Calculated properties

With r²SCAN, we obtain for ErCuSi (P63/mmc) a DOS near EF (about ±0.4 eV) of 1.167 states/eV per atom, a spin polarisation of the electronic states near the Fermi level of -66.35 % and a largest single-site spin moment (m_max) of 2.962 Bohr magnetons. Experimentally, it has an ordered moment of 9.1 μB (for Er, neutron powder diffraction).
With vdW-DF-cx, we obtain for HfSnK2Se4 (P2/m) a theoretical E_gap (HOMO-LUMO) of 0.100 eV.
With PET-OMat-S (machine-learned potential), we obtain for Ni_Pt in Pd6Pt2V (Fmmm) (1 in 6) a ΔE_sub of 0.29 eV.
With HSE06, we obtain for Cl_O (site 2 of 2) in rhenium dioxytrifluoride (ReO2F3) (P21/c) (1 in 16) (remark: doubtful: it includes the strain energy of another functional's geometry) a ΔE_sub of 1.06 eV.
Calculations on Co_Cr (site 1 of 2) in trichromium dicarbide (Cr3C2) (Cmcm) (1 in 18) with GGA-PBEsol yield a ΔE_sub of 0.71 eV.
With r2SCAN+SOC, we obtain for Y2IrIn (P4/mmm) a DOS near EF (about ±0.4 eV) of 0.536 states/eV per atom.
Calculations on the CuNiZr4 (101) surface (P4/mcc) (6.0 Å film) with PET-OMat-S (machine-learned potential) yield a specific surface energy of 1.58 J/m^2.
Calculations on Co2Ir3NiW2 (Pm) with HSE06 (remark: doubtful: the cells may be in different spin or electronic states, so their differences needn't come from the stated change) yield a mean atomic volume of 12.9 Å³/atom.
With GGA-PBEsol, we obtain for the (110) surface of IrNiO4 (I41md) (8.8 Å film) a mean NN distance of 1.883 Å, a film thickness t from the outermost nuclear positions of 8.486 Å and a minimum interatomic distance of 1.851 Å.
With HSE06, we obtain for the BiZr8 (001) surface (I4/mmm) (4.2 Å film) (remark: doubtful) a DOS near EF (about ±0.2 eV) of 0.676 states/eV per atom.
Calculations on ScRbTe2 (P63/mmc) with MACE-MPA-0+D3(BJ) (machine-learned potential) (remark: without LO-TO splitting) yield an ω_max(Γ) of 238 cm⁻¹.
Calculations on Mg_Zn in zinc telluride (ZnTe) (P6422) (1 in 12) with MACE-MPA-0+D3(BJ) (machine-learned potential) yield a ΔE_sub of -0.89 eV.